In the lab, Ge2N2O (Cmc21) shows a = 9.312, b = 5.755, c = 5.105 Å (time-of-flight neutron diffraction, on the paper's own axes). Within DFT-r2SCAN, Ge2N2O (Cmc2_1) is found to have a mass per unit volume of 4.538 g/cm³, an average nearest-neighbor distance ⟨dNN⟩ of 1.787 Å, an a of 9.341 Å, a b-axis length of 5.782 Å, a lattice constant c of 5.129 Å and an avg. NN distance at the Ge site (4 neighbors) of 1.813 Å.

Within SevenNet-l3i5 (machine-learned potential), Al2Ni2CoMo (I4/mmm) is found to have a modulus of rigidity (Hill average) of 64.82 GPa, a Young's modulus E in the Hill approximation of 172.8 GPa, a frequency of the highest optical mode at Γ in the computed cell of 408.7 cm-1, a ΔH_mix relative to MoNi3Al2 (P4/mmm) and MoCo3Al2 (P4/mmm) of 9.405 meV/atom, a Poisson's ratio from the Hill-averaged bulk and shear moduli of 0.333 and a longitudinal sound velocity vl (polycrystalline) of 5.980 km/s.

TaLi3Te4 (P-43m) was studied in DFT-PBEsol (remark: without LO-TO splitting), where its ω_max(Γ) equals 365 cm-1.

CoMo (P4/mmm) (-2% isotropic strain within the (001) plane) was studied in DFT-r2SCAN (remark: without LO-TO splitting), where its ω_max(Γ) equals 249 cm-1.

Within DFT-r2SCAN, Ni2Ga2Sn (P-3m1) is found to have a ρ × λ parallel to the c axis of 19.95 10⁻¹⁶ Ω m².

Co3TiB (Pm-3m) was studied in RPA@PBEsol (remark: doubtful: it includes the strain energy of another functional's geometry), where its formation energy from the elements equals -0.21 eV atom⁻¹.

Experimentally, unstrained C (diamond, Fd-3m) has a smallest direct gap of 7.02 eV (single crystal, 295 K, reflectance). diamond (carbon) (+3% biaxial strain in (110), no Poisson relaxation) was studied in HSEsol, where its calculated lowest direct bandgap equals 6.151 eV.

Within PET-OMAD-S (machine-learned potential), BAl4N2As3 (I-4m2) is found to have a lowest Γ-point phonon frequency excluding acoustic modes (imaginary reported as negative) of 84.18 cm-1.

Within DFT-PBEsol, TiGe3O8 (C222) is found to have an incompressibility of 184 GPa.

germanium phosphide (R-3m) (keeping the SiP lattice) was studied in r²SCAN+D3(BJ), where its mean density of states in a window of roughly ±0.2 eV centred on EF equals 0.037 states/eV per atom.

Al4BAs3Sb2 (R3m) was studied in PET-OMat-S (machine-learned potential), where its modulus of rigidity (Hill average) equals 30.56 GPa, its Young's modulus E in the Hill approximation equals 78.39 GPa, its elastic modulus C11 equals 94.85 GPa, its elastic modulus C12 equals 38.11 GPa, its elastic modulus C13 equals 35.90 GPa and its elastic modulus C33 equals 136.7 GPa.

Within r²SCAN+D3(BJ)+SOC, Ga2AgAu2Y (P-3m1) is found to have a cell volume per atom of 18.5 Å³ per atom.